DFT results

crystal & space group & system & theory & remark & result & lab value \\
\hline
HfTaV2Ge2 & P4mm & - & WC & - & DOS within ~0.4 eV of E$_{F}$ 0.497 states/eV per atom & - \\
Cr$_{2}$PtAu$_{5}$ & #139 & - & HSE06 hybrid DFT & - & mean atomic volume 16.7 Å³ per atom & - \\
CaLaAsTe & #160 & - & GGA-PBEsol & - & directionally averaged hole effective mass (harmonic mean) 0.464 mₑ; G$_{VRH}$ 30.99 GPa; Young's modulus (Voigt–Reuss–Hill average) 77.53 GPa; second-order elastic constant C$_{11}$ 94.54 GPa; second-order elastic constant C$_{12}$ 28.40 GPa & - \\
CsLiSnBr$_{4}$Cl$_{2}$ & #5 & under biaxial strain of -2% in the (001) plane & GGA-PBEsol & - & elastic strain energy 1.999 meV atom⁻¹; mean in-plane normal stress in the tension-positive convention -0.475 GPa & - \\
MnWV$_{4}$ & #216 & - & GGA-PBEsol & - & calculated band-gap energy 0.00 eV & - \\
Al$_{3}$BN$_{2}$P$_{2}$ & #156 & - & HISS & without LO-TO splitting & highest-frequency Γ mode without LO–TO splitting 939 1/cm & - \\
CsTlCu$_{2}$Br$_{3}$Cl & #1 & under biaxial strain of +1.2% in the (001) plane & DD-RSH-CAM+SOC & - & calculated band-gap energy 5.11 eV & - \\
YHf$_{2}$B$_{6}$ & #191 & - & PET-OMat-S (machine-learned potential) & - & G$_{VRH}$ 217.8 GPa; Young's modulus (Voigt–Reuss–Hill average) 484.2 GPa; second-order elastic constant C$_{11}$ 512.6 GPa; second-order elastic constant C$_{12}$ 34.55 GPa; second-order elastic constant C$_{13}$ 92.76 GPa; second-order elastic constant C$_{33}$ 405.9 GPa & - \\
Zr$_{2}$Ta$_{2}$Cu & #139 & - & PET-OMAD-S (machine-learned potential) & without LO-TO splitting & highest-frequency Γ mode without LO–TO splitting 199 1/cm & - \\
BaNiZnAs$_{2}$ & #119 & - & GGA-PBEsol & - & second-order elastic constant C$_{33}$ 68.02 GPa; second-order elastic constant C$_{44}$ 32.46 GPa; polarization-averaged intraband plasma energy 3.876 eV; in-plane Drude plasma frequency 4.182 eV; c-axis Drude plasma frequency 3.176 eV; product of resistivity and electron mean free path, averaged over directions 14.71 10⁻¹⁶ Ω m² & - \\
tin(IV) sulfide & #14 & - & r2SCAN+rVV10 & - & calculated band-gap energy 2.08 eV & SnS2 (2H polytype, hexagonal layered, P-3m1): band gap = 2.48 eV (single crystal, 0 K, FTIR optical absorption) \\
Ag2CdSiS4 & Pmn21 & +2.4% biaxial strain in the (010) plane & DD-PBE0 & - & calculated direct band gap 2.293 eV & unstrained Ag2CdSiS4 (Pmn21): band gap = 2.56 eV (powder, diffuse reflectance) \\
CaO$_{3}$ & #41 & - & HSE06 hybrid DFT & - & ΔE$_{f}$ -1.45 eV per atom & - \\
La$_{6}$Cu$_{3}$Ni & #38 & - & r2SCAN meta-GGA & - & average distance between Ni and its 8 nearest neighbours 3.090 Å & - \\
Pb3Bi2S6 & R-3m & on the lattice of Pb3Bi2Se6 & HSE06 hybrid DFT & - & calculated band-gap energy 1.14 eV & - \\
MnBeZn$_{2}$O$_{4}$ & #121 & -1.6% axial strain in the [110] direction & HSE06 hybrid DFT & - & ⟨ε$_{⊥}$⟩ 0.593 % & - \\
Li$_{2}$MgZnH$_{6}$ & #146 & - & vdW-DF2 & doubtful: the cell and its end members may not have kept one structure & energy of mixing ΔE$_{mix}$ (reference states: LiMgH$_{3}$ and LiZnH$_{3}$, both in space group R3c) 41.81 meV atom⁻¹ & - \\
Ba$_{4}$MgAl & #123 & constrained to the Ba$_{4}$MgIn lattice & r2SCAN meta-GGA & - & frequency of the lowest Γ-point optical mode (negative values denote imaginary frequencies) 24.05 1/cm & - \\
In$_{3}$Ga$_{2}$AlAs$_{6}$ & #21 & - & GGA-PBEsol & - & K$_{0}$ 62 GPa & - \\
Au$_{5}$Ag & #189 & sheared by +2.25% between the [0001] and [11$\bar{2}$0] axes & EAM (force field) & - & elastic strain energy 0.625 meV atom⁻¹; shearing stress 0.524 GPa & - \\
Au$_{2}$SiSe$_{3}$ & #36 & constrained to the Au$_{2}$SiS$_{3}$ lattice & HSE06+D3 & - & average nearest-neighbor distance 2.314 Å; first-shell ⟨d⟩ at the Se site 2.348 Å & - \\
copper gallium telluride & #166 & - & GGA-PBEsol & - & calculated band-gap energy 0.00 eV & CuGaTe2 (chalcopyrite, I-42d): band gap = 1.2 eV (300 K) \\
AuCu & #187 & - & r2SCAN meta-GGA & - & ΔE$_{f}$ 0.03 eV per atom & AuCu (phase not stated): formation enthalpy = -4.46 kcal/mol (298.15 K) \\
NaCu$_{2}$PSe$_{2}$S$_{2}$ & #42 & - & GGA-PBEsol & doubtful & directionally averaged hole effective mass (harmonic mean) 0.631 mₑ & - \\